Computed values

Q: What does GGA-PBEsol give for Ag$_2$InGe (P4/mmm, No. 123)?
A: The volume is 18.6 Å³/atom.

Task: estimate the r²SCAN result for SnS (P4$_2$/mmc, No. 131) (fixed PtS cell).
Answer: mean distance to the nearest neighbour 2.322 Å and mean distance from the Sn site to its 4 nearest neighbours 2.322 Å

Q: What does rVV10 give for PdSiGe (I-4m2, No. 119) (fixed PdPtGe cell)?
A: The density of states within about 0.2 eV of the Fermi level is 0.444 states/eV per atom and the mean Fermi velocity is 6.020 10⁵ m/s.

Q: What does DFT-LDA give for β-LiAl (Fd-3m, No. 227) (uniaxial strain ∥ [110]: -2%)?
A: The density of states within about 0.2 eV of the Fermi level is 0.172 states/eV per atom, the mean Fermi velocity is 5.517 10⁵ m/s, the energy relative to the unstrained cell is 1.945 meV/atom and the uniaxial stress, positive in tension is -2.194 GPa.

Task: estimate the PET-OMAD-S (machine-learned potential) result for ScPb$_3$S$_4$ (Pm-3m, No. 221).
Answer: bulk modulus 63 GPa

Task: estimate the PBEsol on HSE06 bands + spin-orbit coupling result for KMgH$_3$ (Pm-3m, No. 221) (uniaxial strain ∥ [111]: -1.5%).
Answer: electron mobility at 300 K (mean over directions) 956.1 cm²/(V s), electron mobility at 300 K (along the stress) 994.7 cm²/(V s), electron mobility at 300 K (across the stress, on average) 936.9 cm²/(V s), hole mobility at 300 K (mean over directions) 211.7 cm²/(V s), hole mobility at 300 K (along the stress) 218.8 cm²/(V s) and hole mobility at 300 K (across the stress, on average) 208.1 cm²/(V s)

Q: What does DFT-LDA give for CdI2-type PdTe$_2$ (uniaxial strain ∥ [11-20]: -3%)?
A: The density of states within about 0.2 eV of the Fermi level is 0.481 states/eV per atom and the mean Fermi velocity is 6.794 10⁵ m/s.

Q: What does GGA-PBEsol give for BAsO$_4$ (I-4, No. 82) (fixed BPO$_4$ cell)?
A: The lowest optical phonon at the zone centre (negative if imaginary) is 226.4 cm⁻¹.

Task: estimate the GGA-PBEsol result for ordered Ga$_{0.25}$Al$_{0.75}$N (P-4m2, No. 115).
Answer: volume 10.7 Å³/atom

Task: estimate the DFT-LDA result for In$_4$SbN$_3$ (P-43m, No. 215).
Answer: energy of mixing from InSb and InN in the F-43m structure 326.0 meV/atom

Task: estimate the HSE06@PBE result for alpha-B (R-3m) (-2.4% biaxial strain in the (10-10) plane, other dimensions held).
Answer: calculated smallest direct gap 2.184 eV
Measurements on B (amorphous) find a smallest direct gap of 2.08 eV (298 K, onset of direct absorption, tentative assignment, 0.37 um film, optical absorption).

Q: What does B3LYP give for cubic BaF$_2$ (uniaxial strain ∥ [001]: -2.4%)?
A: The calculated band gap is 9.08 eV.
When unstrained BaF2 (fluorite, Fm-3m) is measured, the band gap is 10.59 eV (low temperature).

Q: What does WC give for Nb$_2$InC MAX phase (P6$_3$/mmc, No. 194)?
A: The density of states within about 0.2 eV of the Fermi level is 0.438 states/eV per atom.

Q: What does DFT-LDA give for zinc-blende HgS?
A: The longitudinal speed of sound in a polycrystal is 3.357 km/s, the transverse speed of sound in a polycrystal is 1.421 km/s and the elastic Debye temperature is 164.3 K.
Measurements on HgS (cinnabar, P3121) find a longitudinal speed of sound of 2.4 km/s and a transverse speed of sound of 1.27 km/s. Measurements on HgS (phase not stated) find a Debye temperature of 152 K (calorimetric, extrapolated to 0 K).

Task: estimate the GGA-PBEsol result for L12 Ni$_3$Si.
Answer: volume 10.4 Å³/atom

Q: What does revPBE give for Zr$_2$TaWN$_2$ (P4mm, No. 99)?
A: The volume is 15.1 Å³/atom.

Q: What does r²SCAN give for B2 IrAl (Pm-3m) (-1.5% biaxial strain in the (001) plane)?
A: The resistivity times mean free path, ρλ (along c) is 11.31 10⁻¹⁶ Ω m², the energy relative to the unstrained cell is 6.664 meV/atom and the mean in-plane stress, positive in tension is -4.436 GPa.

Q: What does GGA-PBEsol give for CuAl$_2$ (P-3m1, No. 164) (fixed NiAl$_2$ cell) (remark: doubtful)?
A: The mean Fermi velocity is 10.30 10⁵ m/s.

Task: estimate the DFT-LDA result for hexagonal close-packed Ag (P = 3 GPa).
Answer: lowest optical phonon at the zone centre (negative if imaginary) 83.38 cm⁻¹

Q: What does r²SCAN give for ordered Ta$_{0.5}$Nb$_{0.5}$C (P-6m2, No. 187)?
A: The energy of formation is -0.28 eV/atom.

Q: What does PET-OMat-S (machine-learned potential) give for LiNi$_2$Sn (Fm-3m, No. 225)?
A: The shear modulus (Hill average) is 22.33 GPa, the Young's modulus (Hill average) is 62.77 GPa, the elastic constant C11 is 112.2 GPa, the elastic constant C12 is 110.2 GPa, the elastic constant C44 is 69.60 GPa and the Poisson's ratio (Hill average) is 0.406.

Q: What does r²SCAN give for rock-salt NbC (Fm-3m, No. 225) (uniaxial strain ∥ [001]: -0.75%)?
A: The volume is 11.2 Å³/atom.
Measurements on unstrained NbC (Fm-3m) find a volume of 11.16 Å³/atom (diffraction).

Q: What does r²SCAN give for Hf₂WCN₂ (P3m1, trigonal)?
A: The resistivity times mean free path, ρλ (in the basal plane) is 8.890 10⁻¹⁶ Ω m², the resistivity times mean free path, ρλ (along c) is 52.91 10⁻¹⁶ Ω m², the Poisson's ratio (Hill average) is 0.242, the longitudinal speed of sound in a polycrystal is 6.105 km/s, the transverse speed of sound in a polycrystal is 3.562 km/s and the elastic Debye temperature is 522.4 K.

Q: What does GGA-PBEsol give for ZnTe (F-43m) (+1.6% biaxial strain in the (001) plane, other dimensions held)?
A: The mean distance to the nearest neighbour is 2.654 Å, the shortest distance from Te to its first shell of neighbours is 2.654 Å and the longest distance from Te to its first shell of neighbours is 2.654 Å.

Task: estimate the GGA-PBEsol result for Sr2H2BrCl (P4mm).
Answer: transverse speed of sound in a polycrystal 2.367 km/s and elastic Debye temperature 288.8 K

Task: estimate the GGA-PBE result for ordered In$_{0.5}$Al$_{0.5}$P (P3m1, No. 156) (fixed GaAlP$_2$ cell).
Answer: hole mass (harmonic mean over directions) 0.346 m_e

Q: What does PET-OMAD-S (machine-learned potential) give for KNbO$_2$ (P6$_3$/mmc, No. 194)?
A: The volume is 12.4 Å³/atom.

Q: What does GGA-PBEsol give for zinc-blende AlSb (P = 2 GPa)?
A: The lattice constant a is 6.098 Å, the density is 4.357 g/cm³, the mean distance to the nearest neighbour is 2.641 Å, the shortest distance from Sb to its first shell of neighbours is 2.641 Å, the longest distance from Sb to its first shell of neighbours is 2.641 Å and the change in volume is -3.379 %.
As measured, AlSb (cubic, F-43m) at ambient pressure has a = 6.14 Å and a density of 4.26 g/cm³ (298 K).

Q: What does SCAN give for VCr$_3$ (Fm-3m, No. 225)?
A: The density of states within about 0.4 eV of the Fermi level is 0.561 states/eV per atom.

Q: What does GW (G0W0@PBE) give for antifluorite Na$_2$Se (uniaxial strain ∥ [001]: -1.5%)?
A: The calculated band gap is 3.64 eV.

Task: estimate the GGA-PBEsol result for zinc-blende InSb (P = 2 GPa).
Answer: shear modulus (Hill average) 20.77 GPa, Young's modulus (Hill average) 54.99 GPa, elastic constant C11 69.92 GPa, elastic constant C12 42.88 GPa, elastic constant C44 27.71 GPa and Poisson's ratio (Hill average) 0.323
As measured, InSb (F-43m) at ambient pressure has a shear modulus of 23 GPa (isotropic average). As measured, InSb (ZnS type, F-43m) at ambient pressure has a C44 of 30.2 GPa (single crystal, adiabatic). As measured, InSb (sphalerite, F-43m) at ambient pressure has a Poisson's ratio of 0.27. As measured, InSb (zincblende, F-43m) at ambient pressure has a Young's modulus of 61.9 GPa (isotropic polycrystal average), a C11 of 67 GPa (single crystal, 298 K, adiabatic) and a C12 of 37.35 GPa (298 K).

Task: estimate the GGA-PBEsol result for TiTa2 (Cmcm).
Answer: density of states within about 0.2 eV of the Fermi level 1.692 states/eV per atom, shear modulus (Hill average) 29.35 GPa, Young's modulus (Hill average) 83.32 GPa, Poisson's ratio (Hill average) 0.420, longitudinal speed of sound in a polycrystal 4.007 km/s and transverse speed of sound in a polycrystal 1.491 km/s